BeCN2 in I-42d, under 12 GPa by DFT (r2SCAN) => a-axis length 7.278 angstrom, length of lattice vector c 5.087 angstrom, volumetric mass density 2.417 g/cm³, average nearest-neighbor distance ⟨d_NN⟩ 1.328 angstrom, shortest C–neighbor distance in the first coordination shell 1.215 angstrom, maximum distance from C to its first-shell neighbors 1.215 angstrom
K3RbGe2As4 in Cm, uniaxially strained by +2% along [100] by DFT (r2SCAN) => lowest optical-branch frequency at the BZ center (negative for an imaginary mode) 60.24 1/cm
Mg2Pt4Zn2B in I4/mmm by DFT (LDA) => ΔH_f -0.6 eV per atom
TaWGe2Si2 in Cmmm by LAK => volume 15 Å3/atom
SrTeF6 in Fm-3m by SevenNet-0 (machine-learned potential) => ΔH_f -2.7 eV per atom
RbZnSbCl6 in P312 by DFT-PBEsol => Voigt–Reuss–Hill shear modulus 5.74 GPa, aggregate Young's modulus Y (VRH) 15.41 GPa, single-crystal elastic constant C11 31.59 GPa, single-crystal elastic constant C12 19.24 GPa, single-crystal elastic constant C13 11.43 GPa
GaAl3N3As in Cm, under 8 GPa by LAK => calculated bandgap energy 0.0 eV
PdAl in R-3m by DFT-PBEsol => density of states N(E) averaged over approximately E_F ± 0.4 eV 0.324 states/eV per atom
YNbO4 in F-43m by vdW-DF3-opt1 => ν_H 0.438, polycrystalline longitudinal sound velocity 6.056 km s⁻¹, transverse sound velocity v_t of the polycrystalline aggregate 2.014 km s⁻¹, Θ_D (elastic) 214.9 K
Zr2HfN3 in Immm by MACE-MPA-0 (machine-learned potential) => lowest optical-branch frequency at the BZ center (negative for an imaginary mode) 109.0 1/cm
SrZn2Al2 in P4/mmm by optPBE-vdW => lowest optical-branch frequency at the BZ center (negative for an imaginary mode) 118.3 1/cm
WRuCu2 in I-4m2 by DFT (r2SCAN) => ΔH_f 0.2 eV per atom
NiTa2O6 in C2/m by TASK => largest atomic spin magnetic moment 1.761 μB; vs lab value: NiTa2O6 (P42/mnm): ordered moment 1.6 μB (for Ni, 1.5 K, neutron powder diffraction)
BaCa2Se2S in Imm2 by DSH => calculated bandgap energy 3.8 eV
HfIn in P21/m, in the unit cell of NbIn by DFT (r2SCAN) => electron-phonon resistivity at 300 K 45 μΩ·cm
Ni3Sn-type La3Al in P63/mmc by MS0 => density of states N(E) averaged over approximately E_F ± 0.2 eV 1.025 states/eV per atom